First-principles data

At the GGA-PBEsol level, tetragonal Sn₅Cu₃O₈ in P4mm (-1.5% biaxial strain in the (001) plane) shows a density of states within about 0.4 eV of the Fermi level of 0.270 states/eV per atom. According to RPBE, rhombohedral LiBiCl₆ in R-3 (+2% uniaxial strain along [0001]) has a theoretical band gap of 0.7 eV. According to GGA-PBEsol, rhombohedral ordered InGa₀.₅Al₀.₅O₃ in R3 (-0.75% uniaxial strain along [1-100]) has a lattice constant a of 5.184 Å, a lattice constant c of 13.62 Å, a density of 6.604 g/cm³, a mean distance to the nearest neighbour of 1.954 Å, a shortest distance from Ga to its first shell of neighbours of 1.941 Å and a longest distance from Ga to its first shell of neighbours of 2.103 Å. According to GGA-PBE, orthorhombic ZrGe₂SiO₈ in Cmmm (remark: doubtful: it includes the strain energy of another functional's geometry) has a formation energy of -2.2 eV/atom. According to GGA-PBEsol, monoclinic Sc₂GaN₃ in Cm (on the lattice of In2GaN3) has a theoretical smallest direct gap of 2.688 eV. At the GGA-PBEsol level, orthorhombic MnFeCoNi in Pmm2 (-0.8% biaxial strain in the (001) plane) shows a longest distance from Co to its first shell of neighbours of 2.490 Å and a strain normal to the (001) plane of 0.477 %. At the PBE+D3(BJ) level, monoclinic NiIrCl₆ in C2 (-1.5% uniaxial strain along [100]) shows a volume of 21 Å³/atom. At the SevenNet-0 (machine-learned potential) level, InBi in Fm-3m shows a volume of 32 Å³/atom. In experiments on InBi (P4/nmm), the volume is 29.88 Å³/atom (diffraction). At the GGA-PBE level, CuAu-ordered Ga2SbAs in P-4m2 shows a lowest optical phonon at the zone centre (negative if imaginary) of 61.01 cm⁻¹. According to PW91, CuIn4 in C2/m (at 6 GPa) has a density of states within about 0.2 eV of the Fermi level of 0.407 states/eV per atom. According to LDA, CaCr4S8 in R-3m (spins ferromagnetic) has a theoretical band gap of 0.0 eV. According to GGA-PBE, orthorhombic ordered Ta₀.₅Nb₀.₅N in Imm2 (+2.4% biaxial strain in the (001) plane, other dimensions held) (remark: doubtful) has a density of states within about 0.2 eV of the Fermi level of 0.049 states/eV per atom.